Calculated properties

## monoclinic Sb2SeTe2 (space group C2/m), two-dimensional crystal, 1 layer
HSE results
calculated band gap: 0.92 eV
experimental value: bulk Sb2SeTe2 (R-3m): band gap 0.34 eV (296 K, optical transmission)

## orthorhombic TiTe5 (space group Cmcm), two-dimensional crystal, 2 layers
HSE06+D3(BJ) results
calculated band gap: 0.00 eV